First-principles data

Co3GaGe2 [P6/mmm, #191]; r2SCAN; largest local moment 0.92 μB; magnetisation μ0M 0.00 T; unsigned degree of spin polarisation at EF 0.0 %; energy by which FM order is favored over the best competing order -18 meV per magnetic atom
CsRbPa2Se6 [Fm-3m]; DD-r2SCANH with spin-orbit coupling; calculated energy gap 1.28 eV
ordered Hg0.5Zn0.5Po [P3_221, #154], non-spin-polarized; r2SCAN+rVV10; shear modulus μ 16.9 GPa; modulus of elasticity 43.4 GPa
SrCa5Sn3 [P3m1, #156]; PBE; crystallographic density Dx 3.18 g/cm3; signed distance to the hull of all other phases (positive above) 53 meV atom⁻¹; cohesion energy 2.91 eV atom⁻¹
Nb(BO3)(TeO3) [P2_1, #4]; an optimally tuned hybrid (PBE-based); tuned fraction of short-range exact exchange 25.8 %; spread of the WF selected for tuning 0.98 Å²
AgBaLaTe3 [Cmcm]; r2SCAN; E_form -1.57 eV atom⁻¹
CuH2F4 [P2_1/c, #14]; r2SCAN+rVV10; largest local moment 0.76 μB; magnetisation μ0M 0.00 T; energy by which FM order is favored over the best competing order -33 meV per magnetic atom
TaVB4 [P6/mmm, #191]; PBE; mean atomic volume 8.5 Å³/atom
LaMn2GeN [Cmcm]; r2SCAN; crystallographic density Dx 6.69 g/cm3; signed distance to the hull of all other phases (positive above) -105 meV atom⁻¹; cohesion energy 4.70 eV atom⁻¹
FeWN2 [P6_3/mmc, #194]; r2SCAN; mean atomic volume 9.8 Å³/atom
Sr6Mn3O10 [Immm, #71]; r2SCAN+U; crystallographic density Dx 5.14 g/cm3; total DOS at the Fermi energy 0.05 per eV per atom
LaMoN2H [P4/mmm, #123]; r2SCAN; calculated energy gap 0.00 eV
OsO2 [Pbcn, #60]; PBEsol; mean atomic volume 10.3 Å³/atom [expt.: OsO2 (P42/mnm): volume = 10.75 Å³/atom (diffraction)]
VO(AsO4) [Cc, #9], non-spin-polarized; r2SCAN; crystallographic density Dx 3.72 g/cm3; cohesion energy 4.96 eV atom⁻¹
MnPtF6 [R-3, #148]; HSE06; net magnetic moment μ 0.00 μB/atom
Cs2MnCrCl6 [I4/mmm, #139]; r2SCAN+rVV10; E_form -1.94 eV atom⁻¹